DFT results

We ran rigid-ion Morse (force field) on ordered Ba₀.₅Sr₀.₅ZrO₃ in #38 (remark: doubtful) and found that its bulk modulus is 181 GPa.
When HfNiSi₄ in #166 is calculated with MACE-MPA-0 (machine-learned potential), the bulk modulus is 110 GPa.
When B₂NP in #160 is calculated with SevenNet-0 (machine-learned potential), the bulk modulus is 249 GPa.
When MgSiO₃ in #12 is calculated with MACE-MPA-0+D3(BJ) (machine-learned potential), the bulk modulus is 182 GPa. When MgSiO3 (orthorhombic perovskite, Pnma) is measured, the bulk modulus is 254 GPa.
When ordered Mg₀.₇₅Hg₀.₂₅S₀.₅Se₀.₅ in #8 is calculated with PET-OMat-S (machine-learned potential), the bulk modulus is 48 GPa.
We ran DFT-r2SCAN on rock salt LaTe and found that its bulk modulus is 59 GPa. In experiments on it, the bulk modulus is 55 GPa.
We ran PET-MAD-S 1.6 (machine-learned potential) on ordered Zn₃Sb₁.₅As₀.₅ in #166 and found that its bulk modulus is 56 GPa.
We ran PET-OMat-S (machine-learned potential) on L12 AuCu₃ in #221 and found that its bulk modulus is 141 GPa. As measured, it has a bulk modulus of 152 GPa.
We ran DFT (LDA) on hexagonal diamond Si in #194 and found that its bulk modulus is 93 GPa. When Si (diamond, Fd-3m) is measured, the bulk modulus is 98 GPa.
When CoZnO₂ in #187 is calculated with rigid-ion Morse (force field) (remark: doubtful: it relaxed to a cell whose proportions differ from the given one's by over 8%), the bulk modulus is 145 GPa.
We ran revPBE on ordered Hf₀.₅Zr₀.₅N in #123 and found that its bulk modulus is 242 GPa.
We ran DFT-r2SCAN on HgTe in #216 and found that its bulk modulus is 40 GPa. As measured, it has a bulk modulus of 47.59 GPa.
We ran CHGNet 0.3.0 (machine-learned potential) on Sr₃CoIrO₆ in #167 and found that its bulk modulus is 90 GPa.
We ran DFT-PBEsol on rock salt SnS in #225 and found that its bulk modulus is 62 GPa. In experiments on SnS (alpha), the bulk modulus is 36.6 GPa.
When CsBiO₂ in #166 is calculated with MACE-MPA-0 (machine-learned potential), the bulk modulus is 60 GPa.
When MnFe₆Pt in #123 is calculated with PET-OMat-S (machine-learned potential), the bulk modulus is 89 GPa.
We ran PET-OMAD-S (machine-learned potential) on HgTlAlTe4 in I-4 and found that its bulk modulus is 27 GPa.
When ordered TlGaS₀.₅Se₁.₅ in #156 is calculated with PBE+D3(BJ), the bulk modulus is 28 GPa.
When Co₄Pd₃Ni in #38 is calculated with PET-OMat-S (machine-learned potential), the bulk modulus is 175 GPa.
We ran PET-OMat-S (machine-learned potential) on InCuSn2 in P-6m2 and found that its bulk modulus is 55 GPa.
When SiGe in P-6m2 is calculated with DFT (LDA), the bulk modulus is 86 GPa.
We ran PET-OMat-S (machine-learned potential) on CoPd₂Si₆ in #164 and found that its bulk modulus is 134 GPa.
When Li2CdPb in Fm-3m is calculated with DFT-PBEsol, the bulk modulus is 37 GPa.
When HfGe₂SiO₈ in #12 is calculated with MACE-MPA-0 (machine-learned potential), the bulk modulus is 216 GPa.